DFT results

Within PBE+D3(BJ), MoSSe (space group No. 187) (+1% equibiaxial strain in (0001)) (remark: doubtful) is found to have an average high-frequency dielectric constant of 13.92.
2H-SnS₂ (+2% equibiaxial strain in (0001)) was studied in PBE+D3(BJ) (remark: doubtful), where its average high-frequency dielectric constant equals 8.468. Experimentally, unstrained SnS2 (P-3m1) has an electronic permittivity of 5.7 (along c).
Within DFT (LDA), tetragonal BaTiO3 (space group P4mm) (-1.5% biaxial strain in the (001) plane) is found to have an average high-frequency dielectric constant of 6.085, a long-wavelength index of refraction (isotropic average) of 2.467 and a double refraction (ne − no) of -0.182. Experimentally, unstrained BaTiO3 (P4mm) has a refractive index of 2.4 (average index). Experimentally, unstrained BaTiO3 (tetragonal perovskite, P4mm) has an electronic permittivity of 5.3 (single crystal, ellipsometry). Experimentally, unstrained BaTiO3 (tetragonal, P4mm) has a size of the birefringence of 0.073 (single crystal, 293 K, average of four crystals, optically negative).
willemite-II Si₃N₄ (+1.5% equibiaxial strain in (111)) was studied in DFT-r2SCAN, where its average high-frequency dielectric constant equals 4.462. In the lab, unstrained Si3N4 (amorphous) shows an electronic permittivity of 3.8.
Cs₂AgYCl₆ (space group No. 225) was studied in DFT-PBEsol, where its average high-frequency dielectric constant equals 3.317, its long-wavelength index of refraction (isotropic average) equals 1.821, its double refraction (ne − no) equals 0.000 and its wavenumber of the lowest-lying optical phonon at the Brillouin zone centre (negative if imaginary) equals 10.11 cm⁻¹.
Within DFT-PBEsol, CdZnIn₄O₈ (space group No. 216) (remark: doubtful) is found to have an average high-frequency dielectric constant of 4.927 and a long-wavelength index of refraction (isotropic average) of 2.220.
Within PBE+D3(BJ), PtS₂ (space group No. 186) (remark: doubtful) is found to have an average high-frequency dielectric constant of 15.81.
Within DFT-PBE, MgCdZnTe₃ (space group No. 156) (remark: doubtful) is found to have an average high-frequency dielectric constant of 7.671 and a long-wavelength index of refraction (isotropic average) of 2.770.
cubic GaN (fixed AlN cell) was studied in PBE+D3, where its average high-frequency dielectric constant equals 5.482, its long-wavelength index of refraction (isotropic average) equals 2.341 and its double refraction (ne − no) equals 0.000. In the lab, unstrained GaN (zinc blende, F-43m) shows an electronic permittivity of 5.35 (single crystal, 300 K) and a refractive index of 2.3 (infrared).
Within DFT (LDA), RbBr (space group No. 221) (-1% equibiaxial strain in (001)) is found to have an average high-frequency dielectric constant of 3.196, a long-wavelength index of refraction (isotropic average) of 1.788 and a double refraction (ne − no) of 0.003. In experiments on unstrained RbBr (Fm-3m), the refractive index is 1.553 (single crystal, at 589 nm, 298 K). In experiments on unstrained RbBr (phase not stated), the electronic permittivity is 2.3 (from n squared).
Within DFT-PBEsol, AlNbO4 (space group P-4m2) is found to have an average high-frequency dielectric constant of 6.127 and a wavenumber of the lowest-lying optical phonon at the Brillouin zone centre (negative if imaginary) of 29.28 cm⁻¹.
ThHf2O6 (space group C2/m) was studied in r2SCAN+D3(BJ), where its average high-frequency dielectric constant equals 4.008 and its long-wavelength index of refraction (isotropic average) equals 2.002.
Cs₂Mg₂SbBi (space group No. 99) was studied in DFT-PBE (remark: doubtful), where its average high-frequency dielectric constant equals 8.929.
ordered Mg₀.₇₅Hg₀.₂₅O (space group No. 65) was studied in DFT-PBE (remark: doubtful), where its average high-frequency dielectric constant equals 4.753.
sphalerite ZnSe was studied in PBE+D3(BJ), where its average high-frequency dielectric constant equals 7.230, its long-wavelength index of refraction (isotropic average) equals 2.689 and its double refraction (ne − no) equals 0.000. In the lab, it shows an electronic permittivity of 5.9 and a refractive index of 2.43 (below the gap).
ordered In₀.₅Al₀.₅N (space group No. 156) (ε_[0001] = -0.75%, uniaxial) was studied in DFT-PBEsol (remark: doubtful), where its average high-frequency dielectric constant equals 6.328.
GdFeO3-type BaZrS₃ (+2% equibiaxial strain in (100)) was studied in DFT-r2SCAN (remark: doubtful), where its average high-frequency dielectric constant equals 6.619 and its long-wavelength index of refraction (isotropic average) equals 2.573.
ScCu₂InO₄ (space group No. 12) (ε_[001] = +3%, uniaxial) was studied in DFT-PBEsol (remark: doubtful), where its average high-frequency dielectric constant equals 5.708 and its long-wavelength index of refraction (isotropic average) equals 2.389.
Within DFT-PBEsol, PbSi₃C₄ (space group No. 38) (remark: doubtful) is found to have an average high-frequency dielectric constant of 8.887.
HfZrS4 (space group P2/m) (+1% biaxial strain in the (100) plane) was studied in PBE+D3(BJ) (remark: doubtful), where its average high-frequency dielectric constant equals 9.292 and its long-wavelength index of refraction (isotropic average) equals 3.048.
Within DFT-PBEsol, InGaAlP₃ (space group No. 186) (remark: doubtful) is found to have an average high-frequency dielectric constant of 9.876 and a long-wavelength index of refraction (isotropic average) of 3.143.
Within DFT-PBEsol, In2Ga3AlP6 (space group P3m1) (remark: doubtful) is found to have an average high-frequency dielectric constant of 10.58 and a long-wavelength index of refraction (isotropic average) of 3.252.
Within DFT-PBEsol, hawleyite (CdS) (ε_[001] = -2%, uniaxial) (remark: doubtful) is found to have an average high-frequency dielectric constant of 6.481 and a long-wavelength index of refraction (isotropic average) of 2.546. In the lab, unstrained CdS (hawleyite, F-43m) shows a refractive index of 2.5 (at 589 nm). In the lab, unstrained CdS (zincblende, F-43m) shows an electronic permittivity of 5.27.
LaSc₂S₄Br (space group No. 123) was studied in DFT-PBEsol (remark: doubtful), where its average high-frequency dielectric constant equals 6.164 and its long-wavelength index of refraction (isotropic average) equals 2.483.